Calculated properties

1. CoNi3 (I4/mmm): r²SCAN atomic volume 11 Å³/atom
2. TaPt2 (Cmcm): r²SCAN atomic volume 16 Å³/atom [measured: volume = 15.90 Å³/atom (diffraction)]
3. rhombohedral Ag1 S2 Sc1 (R3m, rhombohedral): r²SCAN atomic volume 21 Å³/atom
4. triclinic H8 K2 N4 Zn1 (P-1, triclinic): r²SCAN atomic volume 11 Å³/atom
5. orthorhombic Co1 In1 O5 Sr2 (Cmc21, orthorhombic): r2SCAN+U atomic volume 14 Å³/atom
6. hexagonal Ag2 Nb2 O21 P6 (P63/m, hexagonal): r²SCAN atomic volume 15 Å³/atom
7. trigonal Ag1 F6 Sr1 Y1 (P-31c, trigonal): r²SCAN atomic volume 18 Å³/atom
8. KLi2Pu2O7 (C2/m): r²SCAN atomic volume 13 Å³/atom
9. monoclinic Ac3 Al2 O9 Ti1 (C2/m, monoclinic): r2SCAN+U atomic volume 12 Å³/atom
10. triclinic Al2 Se3 Te1 Zn1 (P1, triclinic): r2SCAN+rVV10 atomic volume 25 Å³/atom
11. orthorhombic K3 Mo1 N3 (Cmcm, orthorhombic): r²SCAN atomic volume 20 Å³/atom
12. Pb3Al2F12 (P21/c): r²SCAN atomic volume 13 Å³/atom [measured: volume = 13.47 Å³/atom (293 K, diffraction)]
13. monoclinic Cr1 Mn1 O6 Tl1 (C2, monoclinic): r2SCAN+U atomic volume 11 Å³/atom
14. orthorhombic Br6 Cs2 Rb1 Ti1 (Pmmn, orthorhombic): r2SCAN+U+rVV10 atomic volume 39 Å³/atom
15. orthorhombic Al1 Ge1 (Cmc21, orthorhombic): r²SCAN atomic volume 22 Å³/atom
16. tetragonal Au1 Br2 Cs1 F1 (I4/mmm, tetragonal): r2SCAN+rVV10 atomic volume 29 Å³/atom
17. Ti8CuBi2 (C2/m): r²SCAN atomic volume 18 Å³/atom
18. tetragonal Ba1 F1 Sn1 Te2 (P4/nmm, tetragonal): r2SCAN+rVV10 atomic volume 29 Å³/atom
19. hexagonal Bi1 Nb3 Te3 (P63/m, hexagonal): r2SCAN+rVV10 atomic volume 26 Å³/atom
20. cubic Ga6 Mg1 Sr12 (Im-3, cubic): r²SCAN atomic volume 39 Å³/atom
21. monoclinic Cr2 S9 V4 (C2/c, monoclinic): r²SCAN atomic volume 17 Å³/atom
22. orthorhombic Cl6 Cs2 Rb1 U1 (Pmmn, orthorhombic): r2SCAN+U atomic volume 41 Å³/atom
23. monoclinic Cs1 Cu1 Pb1 S2 (P2/c, monoclinic): r2SCAN+rVV10 atomic volume 31 Å³/atom
24. tetragonal In4 Sn1 Sr2 Zn3 (P-4m2, tetragonal): r²SCAN atomic volume 25 Å³/atom
25. orthorhombic Gd1 O3 Y1 (Pnma, orthorhombic): r²SCAN atomic volume 14 Å³/atom
26. trigonal Rb1 S6 Ta1 U1 (P312, trigonal): r2SCAN+rVV10 atomic volume 29 Å³/atom